With SCAN, we obtain for a (11-20) slab of TaGaC₂ (R3m, #160) (8.6 Å film) an IP of 4.41 eV.
With PBEsol+D3(BJ), we obtain for a freestanding sheet of ordered AsSbSe₀.₅Te₂S₀.₅ (remark: doubtful) an IP of 5.28 eV.
Calculations on a (11-20) slab of AlGaInN₃ (P3m1, #156) (9.8 Å film) with HSE06@PBE yield an IP of 6.13 eV.
Calculations on a (11-20) slab of ordered Cd₀.₂₅Zn₀.₇₅O (P3m1, #156) (6.7 Å film) with r²SCAN+D3(BJ) yield an IP of 6.12 eV.
Calculations on a (110) slab of ordered Sn₀.₂₅Si₀.₇₅ (C2/m, #12) (11.6 Å film, hydrogen-capped) with PBE0@PBE yield an IP of 5.42 eV.
With PBE+D3, we obtain for a (001) slab of rock-salt potassium fluoride (21.2 Å film) an IP of 6.03 eV. Experiment gives KF (Fm-3m) an ionisation energy of 10.44 eV (photoelectric threshold).
With DFT (r2SCAN), we obtain for a (100) slab of AlB₂N₂P (Imm2, #44) (5.3 Å film) an IP of 4.48 eV.
With rVV10, we obtain for a freestanding sheet of ordered InSe₀.₅S₀.₅ (R3m, #160) (4 layers) (remark: doubtful) an IP of 6.03 eV.
Calculations on a (11-20) slab of ordered Ga₀.₅Al₀.₅Sb (P3m1, #156) (8.7 Å film) with DFT (PBEsol) yield an IP of 4.93 eV.
With DFT (r2SCAN), we obtain for a (11-20) slab of Al₃NPAs (P3m1, #156) (5.5 Å film) an IP of 5.43 eV.
Calculations on a freestanding sheet of 1T-hafnium diselenide (P-3m1, #164) (3 layers) with HSE06@PBE yield an IP of 5.89 eV.
Calculations on a (110) slab of rutile titania (13.0 Å film) with r²SCANh yield an IP of 8.28 eV. As measured, the (110) surface of TiO2 (P42/mnm) has an ionisation energy of 8 eV ((110) face).
With r²SCAN+rVV10, we obtain for a sheet of In3Ga3Se5Te (Cm) (2 layers) (remark: doubtful) an IP of 5.48 eV.
Calculations on a freestanding sheet of Hf₃S₃TeSe₂ with DFT (PBEsol) yield an IP of 5.44 eV.
Calculations on a (010) film of InAl2P3 (about 12 Å thick ({110} on the underlying cubic axes), with Sb for the outermost P) with DFT (PBE) yield an IP of 4.43 eV.
With RPBE+D3, we obtain for a (11-20) film of CdHgS2 (about 8 Å thick ({110} on the underlying cubic axes), with Se for the outermost S) an IP of 5.46 eV.
Calculations on a (001) slab of rock-salt lead(II) selenide (Fm-3m, #225) (9.3 Å film) with DFT (r2SCAN) yield an IP of 4.67 eV.
Calculations on a (0001) slab of alpha-quartz germania (9.5 Å film) with DFT (PBEsol) yield an IP of 8.25 eV.
With PBE0@PBE, we obtain for a (010) slab of SiGe₂N₄ (P2₁/m, #11) (7.6 Å film) an IP of 7.14 eV.
With DFT (r2SCAN), we obtain for a (010)-oriented film of hafnia (about 8 Å thick) an IP of 3.82 eV.
With HSE06@PBE, we obtain for the (100) surface of matlockite-type BaFI (P4/nmm) (9.2 Å film) an IP of 5.84 eV.
Calculations on a (110) slab of antifluorite lithium selenide (4.3 Å film) with HSE06@PBE yield an IP of 5.82 eV.
Calculations on a sheet of PtS2 (P-3m1) (2 layers) with HSEsol yield an IP of 6.12 eV.
With r²SCAN+rVV10, we obtain for a sheet of GeSn2S3Se3 (Cm) (2 layers) (remark: doubtful) an IP of 6.03 eV.